First-principles data

Within LDA, In2Ga2Sb3As [Pmm2] is found to have a mean atomic volume of 29.3 Å^3/atom. Within SevenNet-0 (machine-learned potential), TiTaC [R3m] is found to have a mean atomic volume of 13.5 Å^3/atom. Within r2SCAN, In2TeS [Fmmm] (+1.6% biaxial strain in the (001) plane) is found to have a mean atomic volume of 30.8 Å^3/atom. Within MACE-MPA-0+D3(BJ) (machine-learned potential), GaAl5N6 [R32] is found to have a mean atomic volume of 9.9 Å^3/atom. Within PBEsol, ordered Li2CdSn0.5Ge0.5S4 [Pm] (at 0.5 GPa) is found to have a mean atomic volume of 21.4 Å^3/atom. Ag2Ga [P-62m] (-0.5% biaxial strain in the (0001) plane) was studied in PET-OMat-S (machine-learned potential), where its mean atomic volume equals 17.2 Å^3/atom. Within EAM (force field), Al2Cu [P-3m1] (remark: doubtful: it relaxed to a cell whose proportions differ from the given one's by over 8%) is found to have a mean atomic volume of 15.2 Å^3/atom. Experiment gives Al2Cu (I4/mcm) a volume of 14.96 Å³/atom (diffraction). Within PBEsol, PdNi3GeSi3 [Pm] is found to have a mean atomic volume of 12.9 Å^3/atom. Within CHGNet 0.3.0 (machine-learned potential), barium manganese arsenide [I4/mmm] (at 20 GPa) is found to have a mean atomic volume of 16.7 Å^3/atom. Within PBE, LiScCoH5 [P4/nmm] (+1.5% biaxial strain in the (001) plane) is found to have a mean atomic volume of 8.6 Å^3/atom. Within PBEsol, VIr2NbO8 [Imm2] is found to have a mean atomic volume of 10.7 Å^3/atom. beta-antimony tritelluride [C2/m] (at 4 GPa) was studied in PBE+D3(BJ), where its mean atomic volume equals 28.0 Å^3/atom. Measurements on Sb2Te3 (R-3m) at ambient pressure find a volume of 31.24 Å³/atom (diffraction). Nb3WNi4Si4 [Pm] (-2.4% biaxial strain in the (001) plane) was studied in PBEsol, where its mean atomic volume equals 12.7 Å^3/atom. Within r2SCAN, Na5LiS6 [Amm2] (-2.25% biaxial strain in the (001) plane) is found to have a mean atomic volume of 20.8 Å^3/atom. LiZn4PBi2 [P4/mmm] was studied in PBE, where its mean atomic volume equals 28.2 Å^3/atom. MAX-phase Ti2AlN was studied in PET-MAD-S 1.6 (machine-learned potential), where its mean atomic volume equals 13.2 Å^3/atom. W2MoReS8 [P-6m2] was studied in PBE+D3(BJ), where its mean atomic volume equals 17.3 Å^3/atom. Within SevenNet-0+D3(BJ) (machine-learned potential), GeSi2N4 [Cc] (-0.5% uniaxial strain along [010]) is found to have a mean atomic volume of 10.1 Å^3/atom. Within GFN1-xTB (tight binding), rock-salt lead(II) telluride (-1.5% uniaxial strain along [111]) is found to have a mean atomic volume of 30.1 Å^3/atom. In the lab, unstrained PbTe (Fm-3m) shows a volume of 33.36 Å³/atom (120 K, diffraction). VAl3O6 [R3] (-3% biaxial strain in the (0001) plane) was studied in PET-OMat-S (machine-learned potential), where its mean atomic volume equals 8.9 Å^3/atom. Within LDA, HfO2 [P42/nmc] is found to have a mean atomic volume of 10.6 Å^3/atom. As measured, HfO2 (P21/c) has a volume of 11.53 Å³/atom (diffraction). ZrSn3S4Se4 [P3m1] (-1.2% biaxial strain in the (0001) plane) was studied in PET-MAD-S 1.6+D3(BJ) (machine-learned potential), where its mean atomic volume equals 24.1 Å^3/atom. Within PBEsol, Mo4TiN5 [R-3m] is found to have a mean atomic volume of 9.7 Å^3/atom. indium(III) nitride was studied in PET-MAD-S 1.6+D3(BJ) (machine-learned potential), where its mean atomic volume equals 15.4 Å^3/atom. In the lab, InN (P63mc) shows a volume of 15.39 Å³/atom (diffraction). Within PBE, ordered Mg0.25Zn0.75O [P3m1] (-1.2% biaxial strain in the (0001) plane) is found to have a mean atomic volume of 12.2 Å^3/atom. cuprite-type argentous oxide was studied in PBE, where its mean atomic volume equals 18.7 Å^3/atom. Experimentally, Ag2O (Pn-3m) has a volume of 17.98 Å³/atom (diffraction). InSb3S6 [R3m] was studied in PBE+D3(BJ), where its mean atomic volume equals 23.3 Å^3/atom. ordered Ga0.75Al0.25P0.5As0.5 [Cm] (+1.5% uniaxial strain along [001]) was studied in PBE, where its mean atomic volume equals 22.4 Å^3/atom. Within PBEsol, Al2O3 [Pnnm] (at 8 GPa) is found to have a mean atomic volume of 11.0 Å^3/atom. In the lab, Al2O3 (R-3c) at ambient pressure shows a volume of 8.48 Å³/atom (diffraction). Within vdW-DF-cx, γ-MgH2 [Pbcn] (+2% biaxial strain in the (001) plane) is found to have a mean atomic volume of 10.5 Å^3/atom. In the lab, unstrained MgH2 (P42/mnm) shows a volume of 10.27 Å³/atom (diffraction). 2H-gallium(III) antimonide was studied in PBE, where its mean atomic volume equals 30.0 Å^3/atom. HfSnSi2O8 [P2] was studied in MACE-MPA-0+D3(BJ) (machine-learned potential), where its mean atomic volume equals 11.1 Å^3/atom.